{"formula": "TiPdAl", "sg": "P63/mmc", "case": "-1% biaxial strain in the (0001) plane", "xc": "r2SCAN+SOC", "cell volume per atom [Å^3/atom]": 15}
{"formula": "InGa2AlP4", "sg": "P-4m2", "case": "-0.5% biaxial strain in the (001) plane", "xc": "optB86b-vdW", "cell volume per atom [Å^3/atom]": 22}
{"formula": "Mg3Zn2S4Te", "sg": "P1", "xc": "LDA", "cell volume per atom [Å^3/atom]": 23}
{"formula": "B2 ZnY", "sg": "Pm-3m", "measured": "volume = 22.90 Å³/atom (diffraction)", "xc": "PBEsol", "cell volume per atom [Å^3/atom]": 22}
{"formula": "rutile SnO2", "measured": "volume = 11.91 Å³/atom (diffraction)", "xc": "PET-OMat-S+D3(BJ) (machine-learned potential)", "cell volume per atom [Å^3/atom]": 12}
{"formula": "A15 V3Au", "sg": "Pm-3n", "case": "+1.6% biaxial strain in the (110) plane", "measured": "unstrained V3Au (Pm-3m): volume = 15.57 Å³/atom (diffraction)", "xc": "PET-MAD-S 1.6 (machine-learned potential)", "cell volume per atom [Å^3/atom]": 14}
{"formula": "CaLa2ZrO6", "sg": "R3", "xc": "PBEsol", "cell volume per atom [Å^3/atom]": 15}
{"formula": "Cd2HgS2Se", "sg": "P1", "xc": "BEEF-vdW", "cell volume per atom [Å^3/atom]": 25}
{"formula": "Sc2InYN4", "sg": "P4mm", "xc": "HSE06", "cell volume per atom [Å^3/atom]": 13}
{"formula": "Cu2Sn2As3Sb", "sg": "C2", "xc": "BEEF-vdW", "cell volume per atom [Å^3/atom]": 27}
{"formula": "K4HCl2Br", "sg": "P2/m", "xc": "PET-OMAD-S+D3(BJ) (machine-learned potential)", "cell volume per atom [Å^3/atom]": 29}
{"formula": "CdPb2S3", "sg": "Immm", "case": "+0.8% biaxial strain in the (001) plane", "xc": "r²SCAN", "cell volume per atom [Å^3/atom]": 25}